formula  space group  system  functional  volume [Å³ per atom]  measured
wurtzite BP  P6$_3$mc  (0001) plane strained biaxially by -1%  PET-OMAD-S (machine-learned potential)  11.4  unstrained BP (F-43m): volume 11.77 Å³/atom (diffraction)